{"formula": "Pt₆Cu₅Sb", "case": "(001)-cut slab, about 12 Å thick (on the ordered crystal's own axes), with Au for the outermost Cu", "xc": "DFT-PBEsol", "calculated electronic band gap [eV]": 0.00}
{"formula": "HgZn₂SSe₂(010) surface", "sg": "Cm, no. 8", "case": "6.0 Å film", "xc": "hybrid DFT (HSE06)", "calculated electronic band gap [eV]": 2.44}
{"formula": "TiSiO4", "sg": "P-421m", "case": "(001) surface, 17.1 Å film", "xc": "hybrid DFT (HSE06)", "calculated electronic band gap [eV]": 3.33}
{"formula": "Ir5CoAl4", "sg": "P4/mmm", "xc": "hybrid DFT (HSE06)", "calculated electronic band gap [eV]": 0.00}
{"formula": "SnS2", "sg": "Pa-3", "observed": "SnS2 (berndtite, P-3m1): band gap = 2.1 eV", "xc": "DFT (LDA)", "calculated electronic band gap [eV]": 0.00}
{"formula": "IrCo4Al5", "sg": "Cmmm", "case": "(100) surface, 8.1 Å film", "xc": "hybrid DFT (HSE06)", "calculated electronic band gap [eV]": 0.00}
{"formula": "Ta2AuAl", "case": "(110) film, about 8 Å thick", "xc": "DFT-PBEsol", "calculated electronic band gap [eV]": 0.00}
{"formula": "NbCuSe2", "sg": "P63mc", "case": "(11-20) surface, 7.0 Å film", "xc": "BEEF-vdW", "calculated electronic band gap [eV]": 0.00}
{"formula": "Heusler YAu2In", "sg": "Fm-3m", "case": "(110) surface, 9.7 Å film", "xc": "DFT-PBEsol", "calculated electronic band gap [eV]": 0.00}
{"formula": "NiZn₁₃", "sg": "C2/m, no. 12", "xc": "HISS", "calculated electronic band gap [eV]": 0.00}
{"formula": "MoSSe", "sg": "R3m, no. 160", "observed": "MoSSe (P3m1): optical gap = 1.68 eV (film, 1 layer, photoluminescence)", "xc": "HISS", "calculated electronic band gap [eV]": 1.43}
{"formula": "Zr₂SbP(112̄0) surface", "sg": "P6₃/mmc, no. 194", "case": "5.7 Å film", "xc": "DFT-PBEsol", "calculated electronic band gap [eV]": 0.00}